Computed values

formula  space group  case  theory  remark  result  experimental value
CaCr4O8  R-3m  on the lattice of CaV4O8  PBEsol  -  calculated energy gap 0.0 eV  -
LiHgO  C2/c, #15  at p = 2.5 GPa  PBEsol  -  volume 14 Å³/atom  -
NiCuAl₆  P-6m2, #187  -  PET-OMat-S (machine-learned potential)  without LO-TO splitting  highest optical phonon frequency at Γ 343 cm-1  -
CsSbO₂  C2/c, #15  -  PBEsol  -  unit-cell parameter a 8.084 Å; cell length b 9.812 Å; c-axis lattice parameter 5.586 Å; density ρ 5.082 g/cm³; average distance from each atom to its closest neighbor 2.230 Å; β (conventional cell) 122.3 deg  a = 8.102, b = 9.772, c = 5.576 Å (single crystal, 293 K, single-crystal X-ray diffraction, on the paper's own axes)
HfMoN₂  P-6m2, #187  -  PET-MAD-S 1.6 (machine-learned potential)  -  isotropic shear modulus μ (Hill approximation) 24.33 GPa; VRH Young's modulus 70.21 GPa; Poisson's ratio νH in the Hill approximation 0.443  -
B1 PbSe  -  -  PBE  -  volume 30 Å³/atom  volume = 28.45 Å³/atom (120 K, diffraction)
LaIn₂N₃  P-3m1, #164  -  PBE  -  incompressibility 136 GPa  -
HfMoCo₄  F-43m, #216  cell parameters taken from TiMoCo₄  PBEsol  -  average distance from each atom to its closest neighbor 2.439 Å; average distance from the Hf site to its 16 nearest neighbors 2.738 Å  -
zinc-blende GaSb  F-43m  -  revPBE  without LO-TO splitting  highest optical phonon frequency at Γ 207 cm-1  highest zone-centre phonon = 226 cm⁻¹ (by Raman scattering, on a bulk sample)
GaAlPAs  P3m1, #156  +1% biaxial strain in (0001), no Poisson relaxation  HSE06@PBE  -  calculated minimum direct band gap 1.831 eV  -
ScTi₂V  Pmm2, #25  cell parameters taken from ScHf₂V  PBE  -  magnetic moment per atom 0.3 μB/atom  -
InAlN₂  Cm, #8  -0.8% isotropic strain within the (001) plane  HSE06@PBE  -  calculated energy gap 2.2 eV  Al0.5In0.5N (alloy, wurtzite, P63mc): optical gap = 2.56 eV (film, sputtered on sapphire, degenerate n-type 10^20-10^21 cm-3, Burstein-Moss shifted)
FeCoNi2  Pmm2  -1% uniaxial strain along [001]  PBE  -  unit-cell parameter a 2.499 Å; cell length b 3.543 Å; c-axis lattice parameter 5.026 Å; density ρ 8.664 g/cm³; average distance from each atom to its closest neighbor 2.475 Å; d_min(Ni–first shell) 2.462 Å  -
HfTi  R-3m, #166  -  PW91  -  near-Fermi-level density of states (DOS, window half-width ≈ 0.2 eV) 1.625 states/eV per atom; mean carrier speed at the Fermi energy 3.781 10⁵ m/s  -
Zr₄SSe₇  -  two-dimensional crystal, in-plane strain: +3%, biaxial  PET-OMat-S (machine-learned potential)  -  energy difference ΔE with respect to the unstrained lattice 16.35 meV atom⁻¹; mean in-plane 2D stress (positive = tensile) 1.994 N/m  -
ZnCdW₂O₈  P2, #3  ε_[100] = -0.8%, uniaxial  PBE  -  energy difference ΔE with respect to the unstrained lattice 0.362 meV atom⁻¹; axial stress under uniaxial loading (tensile positive) -1.000 GPa  -